At the optB88-vdW level, Bi2GeSnTe5 (R3m, rhombohedral) shows an elastic stiffness c13 of 17.62 GPa, an elastic stiffness c33 of 34.14 GPa, an elastic stiffness c44 of 10.41 GPa and a Poisson's ratio ν_H in the Hill approximation of 0.297.
At the r2SCAN level, O8TiVW2 (Pmmm, orthorhombic) (shear strain of +1.8% between the [010] and [001] directions) shows a DOS within ~0.4 eV of E_F of 0.623 states/eV per atom and an E_strained − E_unstrained of 4.871 meV/atom.
According to PBE, NbTaS2Se2 (P3m1) has a DOS within ~0.2 eV of E_F of 0.825 states/eV per atom.
According to MACE-MPA-0 (machine-learned potential), Ge2O8SiSn (C2, monoclinic) has a lowest Γ-point phonon frequency excluding acoustic modes (imaginary reported as negative) of 66.21 cm^-1.
At the PET-OMat-S (machine-learned potential) level, AuInSn2 (P-3m1, trigonal) shows an elastic stiffness c44 of 9.78 GPa, a Poisson's ratio ν_H in the Hill approximation of 0.394, a longitudinal wave speed c_L in a polycrystal of 2.205 km s⁻¹, a speed of sound (shear waves, polycrystal) of 0.923 km s⁻¹ and a Debye temperature Θ_D from the average sound velocity of 101.8 K.
According to MACE-MPA-0+D3(BJ) (machine-learned potential), Ag2Se4SiZn (C2, monoclinic) (C2 ordered phase) has a ΔH_f of -0.3 eV atom⁻¹.
Measurements on Ag3Sn (Pmmn) find a Young's modulus of 78.9 GPa (nanoindentation). At the optB88-vdW level, Ag3Sn (Pm-3m, cubic) shows a DOS within ~0.2 eV of E_F of 0.331 states/eV per atom, an arithmetic mean of the Voigt and Reuss shear moduli of 17.76 GPa, an aggregate Young's modulus Y (VRH) of 49.54 GPa, an elastic stiffness c11 of 93.28 GPa, an elastic stiffness c12 of 71.31 GPa and an elastic stiffness c44 of 24.50 GPa.
According to PBE, a sheet of V2O5 has a valence band maximum below the vacuum level of 8.8 eV.
According to LDA, HfN3TaZr (P3m1, trigonal) has a DOS within ~0.2 eV of E_F of 0.333 states/eV per atom.
At the HSE06@PBE level, Br12CdCs4Pb3 (Im-3m, cubic) ((001) biaxial strain, ε = +1.2%) shows a computed band-gap energy of 2.2 eV.
According to PBEsol, Al2N7Sc3Y2 (R3m, rhombohedral) ((0001) biaxial strain, ε = -0.5%) has an E_strained − E_unstrained of 0.887 meV/atom and an average of the two in-plane principal stresses (tension taken as positive) of -2.352 GPa.
At the PBE0@PBE level, AsCa2K2P (P4mm, tetragonal) shows a computed min. direct gap of 2.919 eV.
According to PBE+D3(BJ), Br4CuIn (P3m1, trigonal) has a magnetic moment per atom of 0.1 μB per atom.
According to PET-OMat-S (machine-learned potential), BaO6SrTiZr (Pmmm, orthorhombic) (under 4 GPa pressure) has a cell volume per atom of 13 Å3/atom.
According to PBE, FeGa4Tb (Cmcm, orthorhombic) has a ΔH_f of -0.4 eV atom⁻¹.
According to MACE-MPA-0 (machine-learned potential), MgSSeZn (P3m1, trigonal) ((0001) biaxial strain, ε = +1%) has an E_strained − E_unstrained of 1.483 meV/atom and an average of the two in-plane principal stresses (tension taken as positive) of 0.995 GPa.
At the LAK level, Co3Ni2Si10 (Immm, orthorhombic) (remark: doubtful: it includes the strain energy of another functional's geometry) shows a ΔH_f of -0.2 eV atom⁻¹.
According to r2SCAN, YAlO3 (Imma) has a computed band-gap energy of 4.9 eV.
According to BLYP, cubic CNb (under 4.5 GPa pressure) has a DOS within ~0.2 eV of E_F of 0.391 states/eV per atom, an average band velocity magnitude at E_F of 7.647 10⁵ m/s, an isotropically averaged Drude plasma energy of 7.232 eV and an orientation-averaged ρλ product of 7.293 10⁻¹⁶ Ω m².
According to PBE, B7Dy5Fe2 (Cmmm, orthorhombic) has a cell length a of 7.935 Å, a cell length b of 14.36 Å and a c-axis lattice parameter of 3.799 Å.
According to rev-vdW-DF2, PtWTe4 (P2/m) has a bulk modulus of 42 GPa.
According to PBE, Pb2SnTiO6 (P4mm) has a computed band-gap energy of 2.1 eV.
At the PBE level, β-Si3N4 (P63/m) shows a relative energy vs. the P31c polymorph of -0.52 meV/atom.
At the PBE+U level, Cs4F12MnPd3 (R-3m, rhombohedral) shows a highest spin moment of any atom of 4.530 μB.